Task: estimate the r2SCAN+rVV10 result for Bi3S5 [P2_1/m].
Answer: computed band-gap energy 1.28 eV

Q: What does r2SCAN+U give for CuCd2O3 [P21/c] (remark: the magnetic order is undecided)?
A: The maximum atomic magnetic moment μ_max is 0.67 Bohr magnetons, the magnetic polarization J is 0.00 T and the energy gain of the FM state over the most stable alternative spin configuration is -1 meV per magnetic atom.

Task: estimate the DFT (r2SCAN) result for Ti3SiN2 [P6_3/mmc].
Answer: bulk modulus 219 GPa

Q: What does DFT (r2SCAN) give for Ca3N2 [C2/m]?
A: The modulus of elasticity in shear is 35 GPa and the Young modulus is 91 GPa.

Task: estimate the DFT (PBEsol) result for LiV3Mo6N12 [P2_1/c].
Answer: mass density 7.06 g/cm³, energy relative to the most stable decomposition products 28 meV/atom and D(E_F) 0.44 per eV per atom

Q: What does DFT (r2SCAN) give for Ti3C [P-3m1]?
A: The mass density is 4.51 g/cm³, the energy relative to the most stable decomposition products is 49 meV/atom, the cohesive energy of the solid is 5.93 eV per atom and the D(E_F) is 0.68 per eV per atom.

Task: estimate the DFT (r2SCAN) result for Na5BO4 [I222].
Answer: average volume per atom 12.1 Å³ per atom

Task: estimate the DFT (r2SCAN) result for Sc2Ge5 [Pmmn].
Answer: net spin moment 0.00 μB/atom

Task: estimate the hybrid DFT (HSE06) result for MoSiO4 [C2/m].
Answer: computed direct band gap 1.47 eV and mass density 5.65 g/cm³

Task: estimate the r2SCAN+rVV10 result for NbTeF2 [C2/m].
Answer: average volume per atom 21.4 Å³ per atom

Q: What does DFT (r2SCAN) give for BaMoO3 [R-3m]?
A: The formation energy per atom is -2.62 eV per atom.
In the lab, BaMoO3 (cubic perovskite, Pm-3m) shows a formation enthalpy of -2.546 eV/atom (powder, 298.15 K, oxygen bomb calorimetry).

Q: What does DFT (r2SCAN) give for Si2O3F2 [R-3m]?
A: The mass density is 2.49 g/cm³, the energy relative to the most stable decomposition products is -15 meV/atom and the cohesive energy of the solid is 5.97 eV per atom.

Q: What does DFT (r2SCAN) give for La3Nb2Ge2 [P2/m]?
A: The computed band-gap energy is 0.00 eV.

Q: What does DFT (r2SCAN) give for Sc2O3 [R-3]?
A: The mass density is 3.84 g/cm³ and the cohesive energy of the solid is 7.14 eV per atom.
When Sc2O3 (Ia-3) is measured, the density is 3.864 g/cm³ (powder, given as specific gravity) and the cohesive energy is 7.03 eV per atom (with the zero-point motion left in, extrapolated to 0 K, from enthalpies of formation and atomisation).

Q: What does r2SCAN+rVV10 give for MgCoTe3 [P2_1]?
A: The average volume per atom is 27.1 Å³ per atom.

Q: What does r2SCAN+rVV10 give for Pd2O(SO4) [C2/m]?
A: The formation energy per atom is -0.96 eV per atom.